DFT results

Crystal & Space group & Case & Functional & Remark & Result & expt. \\
\hline
hexagonal CoNbSe4 & P-6m2 & (0001) plane strained biaxially by -1.5% & vdW-DF-C09 & - & density of states within about 0.2 eV of the Fermi level 0.752 states/eV per atom; energy relative to the unstrained cell 5.070 meV/atom; mean in-plane stress, positive in tension -2.974 GPa & - \\
rhombohedral ordered InSe0.5S0.5 & R3m & at 6 GPa & PBE+D3 & - & calculated smallest direct gap 0.813 eV & - \\
2H-WSe2 & - & (0001) plane strained biaxially by -0.5% & PBE+D3(BJ) & - & lattice constant a 3.264 Å; lattice constant c 12.81 Å; density 9.598 g/cm³; mean distance to the nearest neighbour 2.533 Å; shortest distance from W to its first shell of neighbours 2.533 Å; longest distance from W to its first shell of neighbours 2.533 Å & unstrained WSe2 (P63/mmc): a = 3.289, c = 12.988 Å; unstrained WSe2 (hexagonal, P63/mmc): density 9 g/cm³ \\
ordered AlSe0.5S0.5 & - & two-dimensional (2D) nanosheet & DFT (r2SCAN) & - & calculated band gap 2.34 eV & - \\
Fe3Co2Ni7 & P-4m2 & - & MEAM (force field) & - & volume 11.3 Å³/atom & - \\
InS & - & two-dimensional (2D) nanosheet, uniaxial strain of -0.8% in the sheet plane, transverse to the shortest primitive vector & DFT (PBE) & - & energy relative to the unstrained cell 0.527 meV/atom; uniaxial stress, positive in tension -0.434 N/m & - \\
hexagonal Mn3Ni3BiP2 & P-6 & - & DFT (PBEsol) & - & density of states within about 0.2 eV of the Fermi level 0.746 states/eV per atom; spin polarisation near the Fermi level -12.99 %; largest spin moment on one atom 2.830 μB & - \\
orthorhombic SnPbO2 & Cmc2_1 & - & DFT-LDA & - & volume 17.0 Å³/atom & - \\
wurtzite AlN & P6_3mc & (10-10) plane strained biaxially by -0.8% & DFT (PBEsol) & without LO-TO splitting & highest zone-center phonon frequency 722 cm-1 & AlN (F-43m): highest zone-centre phonon 646 cm⁻¹ (film, infrared spectroscopic ellipsometry) \\
orthorhombic Ta2Cr3NbC6 & Pmmm & +1.5% [010] uniaxial strain & DFT (PBEsol) & - & lattice constant a 3.052 Å; lattice constant b 4.353 Å; lattice constant c 9.154 Å; density 9.323 g/cm³; mean distance to the nearest neighbour 2.154 Å; shortest distance from Nb to its first shell of neighbours 2.165 Å & - \\
sibirskite (CaHBO3) & - & (001) plane strained biaxially by +2% & HSE06@PBE & - & calculated band gap 6.58 eV & - \\
trigonal WMoS2Te2 & P3m1 & applied [1-100]–[0001] shear of +6.75% & PBE+D3(BJ) & - & energy relative to the unstrained cell 4.021 meV/atom; shear stress -0.130 GPa & - \\
rhombohedral ordered In0.25Ga0.75P & R3m & biaxially strained by +3% in the (0001) plane, cell otherwise fixed & DFT (PBEsol) & doubtful & static dielectric constant 14.8 & - \\
hexagonal Ag2InSn & P-6m2 & -0.75% [0001] uniaxial strain & DFT (PBEsol) & - & density of states within about 0.2 eV of the Fermi level 0.394 states/eV per atom & - \\
monoclinic HfPtSe2Te2 & P2/m & at 3 GPa & DFT (PBEsol) & - & density of states within about 0.2 eV of the Fermi level 0.321 states/eV per atom & - \\
orthorhombic CdMnTe2 & Cmmm & (100) plane strained biaxially by -2% & CHGNet 0.3.0 (machine-learned potential) & - & volume 26.8 Å³/atom & - \\
beta-Si3N4 & - & (11-20) plane strained biaxially by +1% & DFT-LDA & - & mean electron effective mass 0.49 m_e & Si3N4 (amorphous): electron mass 0.5 m_e (film, approximate value) \\
defect chalcopyrite ZnGa2S4 & - & - & MACE-MPA-0+D3(BJ) (machine-learned potential) & - & volume 20.9 Å³/atom & - \\
monoclinic TiCu3O4 & P2/m & at 4.5 GPa & DFT (r2SCAN) & - & longest distance from O to its first shell of neighbours 2.003 Å; change in volume -3.322 % & - \\
tetragonal Pt6AgZn & P4/mmm & -1% [100] uniaxial strain & DFT (PBEsol) & - & density of states within about 0.2 eV of the Fermi level 0.774 states/eV per atom; energy relative to the unstrained cell 0.594 meV/atom; uniaxial stress, positive in tension -1.297 GPa & - \\
ordered WSe1.5S0.5 & - & two-dimensional (2D) nanosheet & HSE06@PBE & - & calculated smallest direct gap 2.080 eV & - \\
tetragonal TiTaCo6 & P4/mmm & - & DFT (PBE) & - & density of states within about 0.2 eV of the Fermi level 1.051 states/eV per atom & - \\
hexagonal La5Pb3Br & P6_3/mcm & lattice parameters set to La5Pb3Cl values & DFT (PBEsol) & - & mean distance to the nearest neighbour 3.216 Å; mean distance from the Br site to its 8 nearest neighbours 3.153 Å & - \\
tetragonal CoZrP2 & P4/nmm & - & DFT (PBE) & - & formation energy -0.98 eV/atom & - \\
purple plague (AuAl2) & Fm-3m & at 10 GPa & DFT (PBEsol) & - & lattice constant a 5.867 Å; density 8.252 g/cm³; mean distance to the nearest neighbour 2.541 Å; shortest distance from Au to its first shell of neighbours 2.541 Å; longest distance from Au to its first shell of neighbours 2.541 Å; change in volume -7.069 % & AuAl2 (C1 (fluorite or antifluorite type), Fm-3m) at ambient pressure: a = 5.99 Å; AuAl2 (fcc, Fm-3m) at ambient pressure: density 7.71 g/cm³ (X-ray density from lattice constant) \\
rhombohedral La4Zr3O12 & R-3 & - & DFT (PBE) & - & volume 14.1 Å³/atom & - \\
trigonal In2AlP2As & P3m1 & - & DFT (PBE) & - & volume 25.3 Å³/atom & - \\
TiWTaC3 & P3m1 & - & DFT (PBEsol) & - & calculated band gap 0.00 eV & - \\
hexagonal MoCoSi & P-62m & -1.5% [11-20] uniaxial strain & DFT-LDA & - & density of states within about 0.2 eV of the Fermi level 1.186 states/eV per atom & - \\
tetragonal ordered AlP0.5As0.5 & P-4m2 & - & DFT (PBEsol) & - & transverse speed of sound in a polycrystal 3.722 km/s; elastic Debye temperature 442.6 K & - \\
wurtzite GaN & P6_3mc & (0001) plane strained biaxially by -0.75% & HSE06@PBE & - & calculated band gap 3.26 eV & unstrained GaN (2H, P63mc): band gap 3.4 eV \\
monoclinic ordered InSe0.25S0.75 & Pm & - & DFT (r2SCAN) & doubtful: it relaxed to a cell whose proportions differ from the given one's by over 8%; without LO-TO splitting & highest zone-center phonon frequency 326 cm-1 & - \\